Calculated properties

Formula  Symmetry  System  Functional  Atomic volume [Å³ per atom]  measured
IrTe₂  Pa3̄  +3% [111] uniaxial strain  PBE  23.6  unstrained IrTe2 (C2): volume 23.77 Å³/atom (100 K, diffraction)
AsGaInSb  P3m1  (0001) in-plane biaxial strain of +0.5%  PET-MAD-S 1.6 (machine-learned potential)  29.0  -